First-principles data

formula & space group & case & experimental value & theory & volume per atom [Å³/atom] \\
\hline
cubic FeMnWZn & F-43m, #216 & - & - & AM05 & 12 \\
Cd2SnS2Te & P-3m1 & - & - & DFT (r2SCAN) & 24 \\
CdGa4Sb4S & R3m & +1.6% uniaxial strain along [11-20] & - & DFT (r2SCAN) & 28 \\
monoclinic AsIn$_3$S$_3$ & Cm, #8 & (010) in-plane biaxial strain of -1.5% & - & DFT (PBEsol) & 27 \\
tetragonal Li$_8$Sn & I4/mmm, #139 & - & - & hybrid DFT (HSE06) & 19 \\
triclinic CaGeO$_7$SiZr & P1, #1 & - & - & DFT (r2SCAN) & 13 \\
tetragonal Ir$_4$Ru$_3$ & I4/mmm, #139 & - & - & DFT (r2SCAN) & 14 \\
orthorhombic InNiPd$_4$ & Cmmm, #65 & at p = 6 GPa & - & DFT (r2SCAN) & 14 \\
Nb2CoAl4 & Cm & spins ferromagnetic & - & DFT (r2SCAN) & 15 \\
TaZn3 & I4/mmm & - & - & HSEsol & 15 \\
La2Sn2O7 & Fd-3m & - & - & DFT (PBEsol) & 14 \\
CuPt-ordered In2AsSb & R3m & - & - & MACE-MPA-0 (machine-learned potential) & 33 \\
rhombohedral CoF$_6$Ga & R-3, #148 & at p = 10 GPa & - & PET-OMat-S (machine-learned potential) & 10 \\
Li & Fm-3m & - & volume 21.35 Å³/atom (diffraction) & MACE-MPA-0 (machine-learned potential) & 20 \\
Mg2Ni2Si3 & C2/m & at 8 GPa & - & GAM & 13 \\
monoclinic C$_5$H$_{13}$Cl$_3$N$_2$Zn & P2$_1$, #4 & at p = 4 GPa & C5H13Cl3N2Zn (P21) at ambient pressure: volume 11.21 Å³/atom (293 K, diffraction) & r2SCAN+D3(BJ) & 9 \\